When AlAs (aluminum arsenide) is calculated with the RPA on the volume (on PBEsol's orbitals), the RPA atomic volume is 23.24 Å³ per atom. Experimentally, it has a volume of 22.67 Å³/atom (diffraction).